Calculated properties

In5N2As3 (Imm2) was studied in HSE06, where its calculated band gap equals 0.0 eV.
Within HSE06, Fe2Te (Cmcm) (lattice parameters set to Ni2Te values) is found to have a calculated band gap of 0.0 eV.
Within DSH, Pb2CdZnSe4 (Pm) (at a pressure of 1 GPa) is found to have a calculated band gap of 2.0 eV.
Within r²SCAN, Ba2SrTi3O9 (Cm) is found to have a calculated band gap of 2.5 eV.
Within HSE06, Ba2TlO3F (P4/nmm) (lattice parameters set to Ba2InO3F values) is found to have a calculated band gap of 1.4 eV.
HfZr4N5 (I4/mmm) (-1.2% (001) biaxial strain) was studied in LDA, where its calculated band gap equals 0.0 eV.
Within rMS-RPBEl, ReGe (P213) (on the lattice of MnGe) is found to have a calculated band gap of 0.0 eV.
Within mBJ, beta-RbCrCl3 (C2/m) is found to have a calculated band gap of 1.9 eV.
Within LAK, V2WN3 (P3) is found to have a calculated band gap of 0.0 eV.
Cd3HgS2Se2 (R3m) was studied in HSE06, where its calculated band gap equals 1.1 eV.
Within HSE06, CaAlCuS3 (Cmcm) is found to have a calculated band gap of 2.2 eV.
Within HSE06, CaGeTe2 (P4/mmm) (remark: doubtful) is found to have a calculated band gap of 1.0 eV.
HfZr3Pb2As2 (P-3m1) (P-3m1 ordering, 17% unlike pairs) was studied in r²SCAN, where its calculated band gap equals 0.0 eV.
Within SG4, Rb2O8IBr (I-4m2) (at a pressure of 5 GPa) is found to have a calculated band gap of 2.4 eV.
Within HSE06@PBE, 2H-LiTaS2 (P63/mmc) (-0.5% uniaxial strain along [1-100]) is found to have a calculated band gap of 1.1 eV.
Within SOGGA11, zinc(II) sulfide (P63mc) (uniaxial strain ∥ [1-100]: +1.5%) is found to have a calculated band gap of 2.0 eV. Experiment gives unstrained ZnS (sphalerite, F-43m) a band gap of 3.54 eV (298 K).
C10H8Br2Cl2Sb2Pt (P-1) was studied in LDA, where its calculated band gap equals 0.4 eV.
Ca2TaO3 (Immm) (at a pressure of 16 GPa) was studied in HSE06, where its calculated band gap equals 0.0 eV.
Hf3S5Se (Cm) (under +0.75% shear between [010] and [100]) was studied in r²SCAN, where its calculated band gap equals 1.2 eV. When unstrained Hf3S5Se (alloy, P-3m1) is measured, the band gap is 1.73 eV (300 K, optical absorption edge).
Within HSE06, Ca8Sn3GeP8 (P1) is found to have a calculated band gap of 1.0 eV.
CuScSeTe (R3m) was studied in HSE06, where its calculated band gap equals 0.8 eV.
C5H5Br2N (Pca21) (at 1.5 GPa) was studied in GW (G0W0@r2SCAN), where its calculated band gap equals 5.0 eV.
Within PBEsol+SOC, Ti3MoRu3Co (P4mm) (+3% (100) biaxial strain) is found to have a calculated band gap of 0.0 eV.
Li2UF8 (I4/mmm) was studied in MGGAC, where its calculated band gap equals 3.4 eV.
Within vdW-DF-cx, Si6H16O4P2 (P-1) is found to have a calculated band gap of 3.6 eV.
Ba2SnTe3 (C2/c) (-1.5% (001) biaxial strain) was studied in HSE06, where its calculated band gap equals 2.2 eV.
Within HSE06+D3(BJ), CH3Cl (P21/c) is found to have a calculated band gap of 6.9 eV.
Within HSE12s, TaPd6Zn (P4/mmm) is found to have a calculated band gap of 0.0 eV.
sellaite (magnesium difluoride) (-1% (001) biaxial strain) was studied in HSE06@PBE, where its calculated band gap equals 9.5 eV. Measurements on unstrained MgF2 (P42/mnm) find a band gap of 12.2 eV.
Sn2GeS6 (R-3) (at a pressure of 2 GPa) was studied in HSE06, where its calculated band gap equals 1.9 eV.
Within r2SCAN-L, TlH2N (P21/m) (+0.5% (001) biaxial strain) is found to have a calculated band gap of 0.9 eV.
Within LDA, NiAuCuIn (P4222) is found to have a calculated band gap of 0.0 eV.